Simulation summary

Compound  Symmetry  System  Functional  Remark  Result  expt.
C₂H₄N₂S₂  P2₁/c  P = 4 GPa  r2SCAN+D3(BJ)  doubtful  unit cell dimension b 7.348 Å; lattice constant c 7.876 Å  -
C26H28N4O2  P21/c  -  rVV10  doubtful  unit cell dimension b 16.49 Å  b = 17.08 Å (single crystal, 243 K, single-crystal X-ray diffraction, on the paper's own axes)